Calculated properties

MACE-MPA-0 (machine-learned potential) run on rhombohedral Au₂SnSb (gold tin antimonide) (R3m) finished: atomic volume = 24.5 Å3/atom
PBEsol run on monoclinic Sr₄CaCdO₆ (strontium calcium cadmium oxide) (C2/m) finished: shear modulus (VRH average) = 52.97 GPa, E_Hill = 135.5 GPa, highest Γ-point phonon frequency of the simulation cell = 453.9 1/cm, ΔE_mix vs. P3̄m1 Sr₂CdO₃ and P3̄m1 Sr₂CaO₃ = 1.019 meV atom⁻¹, ν (Hill average) = 0.279, speed of sound (longitudinal, polycrystalline) = 5.688 km/s
PBEsol run on YGe2 (P6/mmm), on the lattice of YSi2 finished: lowest q = 0 optical phonon frequency ν_opt (minus sign if imaginary) = -74.71 1/cm
LDA run on V4PdZn (P4/mmm) finished: electronic density of states near the Fermi level (within about 0.2 eV) = 1.075 states/eV per atom
BEEF-vdW run on cubic Sc₂PdAg intermetallic (Fm3̄m) finished: atomic volume = 19.5 Å3/atom
LDA (VWN) run on tetragonal BaSr₃Pd intermetallic (I4mm) finished: theoretical electronic band gap = 0.00 eV
HSE06 run on tetragonal Sc₄TiN₄ (scandium titanium nitride) (I4/m) (remark: doubtful: it includes the strain energy of another functional's geometry) finished: formation energy per atom = -1.80 eV atom⁻¹
MACE-MPA-0 (machine-learned potential) run on Au2ZnGeTe4 (I-42m) finished: C44 = 11.04 GPa, ν (Hill average) = 0.401, speed of sound (longitudinal, polycrystalline) = 2.738 km/s, isotropic aggregate VS = 1.114 km/s, Debye characteristic temperature from elastic data = 119.1 K
HSE06 run on tetragonal B2 C1 Ni1 Rh1 Y1 (I4̄m2) (remark: doubtful: it includes the strain energy of another functional's geometry) finished: formation energy per atom = -0.69 eV atom⁻¹
HSE03 run on NiCu (P-6m2) finished: theoretical electronic band gap = 0.00 eV
DD-RSH-CAM run on tetragonal Al5 As4 Sb1 (I4̄m2), ε_[001] = +1%, uniaxial finished: theoretical electronic band gap = 1.84 eV
HSE06 run on monoclinic SrZnAs (strontium zinc arsenide) (C2/m), in the SrZnP lattice (remark: without LO-TO splitting) finished: top zone-centre optical mode = 209 1/cm
PBEsol+D3 run on cubic InSnSb (indium tin antimonide) (F4̄3m), in the AgSnSb lattice finished: lowest q = 0 optical phonon frequency ν_opt (minus sign if imaginary) = 122.1 1/cm
PBEsol run on trigonal LaAuAs (lanthanum gold arsenide) (P3m1) finished: lowest q = 0 optical phonon frequency ν_opt (minus sign if imaginary) = 25.14 1/cm
r²SCAN+D4 run on orthorhombic Al1 In1 P1 Sb1 (Pmm2), at 6 GPa finished: theoretical direct band gap = 0.774 eV
HSE06 run on Be3ZnSe4 (P-43m), at 5 GPa (remark: without LO-TO splitting) finished: top zone-centre optical mode = 595 1/cm
PBEsol run on monoclinic C1 N2 V1 W2 (C2), at 5 GPa finished: electronic density of states near the Fermi level (within about 0.2 eV) = 0.340 states/eV per atom
PBEsol run on tetragonal Zn₅InTe (zinc indium telluride) (P4/mmm) finished: atomic volume = 19.0 Å3/atom
optPBE-vdW run on tetragonal B1 Ga1 P2 (P4̄m2) finished: atomic volume = 16.1 Å3/atom
HSE06 run on rhombohedral barium fluorosilicate (BaSiF₆) (R3̄m) finished: cell parameter a = 7.239 angstrom, c-axis length = 7.021 angstrom, ρ = 4.368 g/cm^3, average nearest-neighbor distance = 1.836 angstrom; vs experiment: a = 7.189, c = 7.015 Å (diffraction), density = 4.29 g/cm³ (294 K)
mBJ run on cubic Na2 O6 Te1 Ti1 (Fm3̄m) finished: threshold energy for strong absorption (10 per micrometer) = 3.935 eV, optical reflectivity at a wavelength of 589 nm = 11.61 %, index of refraction at 589 nm = 2.033, 589 nm extinction coefficient = 0.000, index of refraction at 193 nm = 1.642, 193 nm extinction coefficient = 0.950
r2SCAN run on Ta2NbV3Mn6 (Cmmm) finished: mean bond length at the Ta site for 14-fold coordination = 2.756 angstrom
PET-OMAD-S (machine-learned potential) run on cubic LaY₃ intermetallic (Pm3̄m) finished: atomic volume = 31.9 Å3/atom
LAK run on SrZnC2N4 (Cmcm) (remark: doubtful: it includes the strain energy of another functional's geometry) finished: formation energy per atom = -0.69 eV atom⁻¹
r2SCAN run on orthorhombic Na₂PtS₂ (sodium platinum sulfide) (Cmc2₁) finished: atomic volume = 20.0 Å3/atom
HSE06 run on V4Pt (C2/m) finished: lowest q = 0 optical phonon frequency ν_opt (minus sign if imaginary) = 104.5 1/cm
r2SCAN run on tetragonal BeMg₂CdTe₄ (beryllium magnesium cadmium telluride) (P4̄2m) finished: atomic volume = 31.0 Å3/atom
PBEsol run on Mg2Zr3TiO10 (Cm) (remark: doubtful) finished: electron effective mass m* = 4.45 m_e
PBEsol run on orthorhombic Ag1 Ba1 La1 S2 Se1 (Cmcm) finished: static k value = 15.9
rev-vdW-DF2 run on Cd5S3Te2 (I-4m2) finished: harmonic average of the effective mass of holes over crystal directions = 0.134 m_e, shear modulus (VRH average) = 13.37 GPa, E_Hill = 36.59 GPa, C11 = 71.40 GPa, C12 = 29.46 GPa
mBEEF run on MoN2 (P63/mmc), at 10 GPa finished: atomic volume = 9.1 Å3/atom
HSE06 run on orthorhombic Ta₅Pt intermetallic (Cmmm) (remark: doubtful: it includes the strain energy of another functional's geometry) finished: formation energy per atom = -0.28 eV atom⁻¹